Volume, by material and method

CsVOF3 (Pbam): calculated: r2SCAN+rVV10 16.61 Å³/atom; PBE+U 18.69 Å³/atom; r²SCAN 17.16 Å³/atom; r2SCAN+U 17.2 Å³/atom | lab: 17.16 Å³/atom (150 K, diffraction)
ThCr2Si2-type TlCo2Se2 (I4/mmm): calculated: r²SCAN 20.88 Å³/atom; r2SCAN+rVV10 20.33 Å³/atom | lab: 19.73 Å³/atom (diffraction)
Na2S (Fm-3m): calculated: rSCAN 22.8 Å³/atom; LDA 21.7 Å³/atom; PBE+D3(BJ) 22.34 Å³/atom; PBEsol+D3(BJ) 21.96 Å³/atom; PET-OMat-S (machine-learned potential) 23.61 Å³/atom | lab: 23.39 Å³/atom (diffraction)
GdFe5 (P6/mmm): calculated: GGA-PBEsol 13.54 Å³/atom; SevenNet-l3i5 (machine-learned potential) 14.55 Å³/atom | lab: 14.36 Å³/atom (diffraction)
tetradymite-type Sb2Te2Se: calculated: GGA-PBE 32.97 Å³/atom; GGA-PBEsol 29.81 Å³/atom; PBE0 32.21 Å³/atom; MS2 30.51 Å³/atom; MACE-MPA-0+D3(BJ) (machine-learned potential) 29.82 Å³/atom; r2SCAN+D3 30.97 Å³/atom; revPBE+D3 28.92 Å³/atom; r²SCAN 32.34 Å³/atom | lab: 30.32 Å³/atom (302 K, diffraction)
K2Fe(SO4)2·6H2O (P21/c): calculated: r2SCAN+U 10.58 Å³/atom | lab: 10.69 Å³/atom (295 K, diffraction); 10.75 Å³/atom (diffraction); 10.72 Å³/atom (298 K, diffraction)
SnGeS3 (P21/c): calculated: r²SCAN 26.71 Å³/atom; PBE0 28.23 Å³/atom; HSE 27.81 Å³/atom; revPBE+D3 23.04 Å³/atom; LDA 22.6 Å³/atom; rVV10 25.16 Å³/atom; SCAN 26.11 Å³/atom; GGA-PBEsol 23.85 Å³/atom | lab: 24.47 Å³/atom (diffraction)
(NH4)2SrFe(CN)6 (P21/c): calculated: r2SCAN+rVV10 12.29 Å³/atom | lab: 12.61 Å³/atom (300 K, diffraction)